Relaxed structures from a DFT study of wurtzite CdS (P63mc) with Cl on 1.39% of the S sites (2.8×10²⁰ cm⁻³); periodic array of neutral dopants, at the undoped r2SCAN+rVV10 lattice

They can include metastable forms, forms that only their symmetry keeps from distorting, and reference structures, such as a clean host or a free molecule. Many lattices were held, and may come from another functional.

A doped cell (72 Cd, 1 Cl and 71 S atoms), relaxed in r2SCAN on the undoped crystal's lattice:
144
Lattice="0 14.3539 0 -12.4308 7.1769 0 0 0 20.2083" pbc="T T T"
S -4.149 2.42 2.515
Cl 0 2.392 2.53
S -6.231 5.99 2.528
S -2.098 5.972 2.515
S -8.282 9.597 2.515
S -4.144 9.569 2.52
S 0 9.551 2.528
S -10.332 13.149 2.515
S -2.051 13.139 2.515
S -6.2 13.167 2.528
S -8.287 16.746 2.52
S -10.38 20.316 2.515
Cd -4.174 4.802 3.389
Cd 0 4.994 3.428
Cd -10.178 8.268 3.428
Cd -6.208 8.381 3.363
Cd -2.082 8.375 3.363
Cd 0 11.927 3.389
Cd -8.257 11.979 3.389
Cd -4.141 11.952 3.363
Cd -2.253 15.445 3.428
Cd -10.349 15.552 3.363
Cd -6.222 15.558 3.363
Cd -8.29 19.129 3.363
S -2.067 1.199 5.911
S -8.29 4.787 5.895
S -4.145 4.785 5.911
S 0 4.779 5.911
S -10.364 8.376 5.911
S -6.219 8.375 5.895
S -2.071 8.369 5.895
S -8.286 11.962 5.911
S -4.141 11.964 5.895
S 0 11.96 5.911
S -10.36 15.546 5.895
S -6.212 15.551 5.895
Cd -6.221 5.984 6.739
Cd -4.144 9.569 6.732
Cd 0 9.563 6.739
Cd -6.21 13.161 6.739
Cd -8.287 16.746 6.732
Cd 0 2.392 6.754
Cd -2.081 5.988 6.751
Cd -8.276 9.574 6.751
Cd -2.073 13.146 6.751
Cd -10.35 13.165 6.751
Cd -4.155 16.751 6.751
Cd -10.357 20.323 6.751
S -4.141 2.391 9.277
S 0 2.392 9.274
S -10.359 5.983 9.277
S -6.216 5.981 9.27
S -2.069 5.98 9.277
S -8.29 9.568 9.277
S -4.144 9.569 9.265
S 0 9.569 9.27
S -10.361 13.156 9.277
S -6.215 13.158 9.27
S -2.072 13.16 9.277
S -8.287 16.746 9.265
Cd -2.071 1.197 10.114
Cd -4.145 4.786 10.104
Cd 0 4.784 10.114
Cd -10.36 8.374 10.114
Cd -6.213 8.373 10.103
Cd -2.073 8.376 10.103
Cd -8.286 11.962 10.104
Cd -4.145 11.959 10.103
Cd 0 11.96 10.104
Cd -6.218 15.55 10.103
Cd -10.358 15.552 10.103
Cd -8.286 19.136 10.103
S -2.068 1.198 12.648
S -8.288 4.785 12.637
S -4.143 4.784 12.639
S 0 4.78 12.648
S -10.363 8.375 12.648
S -6.216 8.374 12.637
S -2.072 8.372 12.637
S -8.288 11.961 12.639
S -4.143 11.962 12.637
S 0 11.962 12.639
S -10.358 15.549 12.637
S -6.215 15.551 12.637
Cd -4.145 2.392 13.465
Cd 0 2.392 13.488
Cd -10.358 5.98 13.465
Cd -6.216 5.981 13.46
Cd -2.073 5.982 13.465
Cd -8.286 9.569 13.465
Cd -4.144 9.569 13.462
Cd 0 9.568 13.46
Cd -10.358 13.159 13.465
Cd -6.215 13.158 13.46
Cd -2.072 13.156 13.465
Cd -8.287 16.746 13.462
S -4.146 2.393 16.006
S 0 2.392 16.037
S -6.218 5.982 15.998
S -2.074 5.982 16.006
S -8.285 9.57 16.006
S -4.144 9.569 16
S 0 9.566 15.998
S -10.357 13.159 16.006
S -6.213 13.159 15.998
S -2.072 13.155 16.006
S -8.287 16.746 16
S -10.359 20.332 16.006
Cd -8.284 4.782 16.823
Cd -4.149 4.788 16.819
Cd 0 4.8 16.824
Cd -10.346 8.366 16.824
Cd -6.212 8.372 16.823
Cd -2.073 8.377 16.823
Cd -8.282 11.965 16.819
Cd -4.146 11.959 16.823
Cd 0 11.955 16.819
Cd -6.219 15.549 16.823
Cd -2.085 15.543 16.824
Cd -10.358 15.554 16.823
S -8.282 4.783 19.365
S -4.152 4.789 19.361
S 0 4.811 19.387
S -10.336 8.36 19.387
S -6.211 8.37 19.365
S -2.071 8.378 19.365
S -8.279 11.966 19.361
S -4.149 11.96 19.365
S 0 11.952 19.361
S -6.22 15.547 19.365
S -2.094 15.537 19.387
S -10.36 15.555 19.365
Cd 0 2.392 19.961
Cd -4.168 2.407 20.18
Cd -6.22 5.983 20.198
Cd -2.097 5.994 20.18
Cd -8.263 9.584 20.18
Cd -4.144 9.569 20.188
Cd 0 9.564 20.198
Cd -2.071 13.129 20.18
Cd -10.334 13.171 20.18
Cd -6.211 13.16 20.198
Cd -8.287 16.746 20.188
Cd -10.36 20.306 20.18
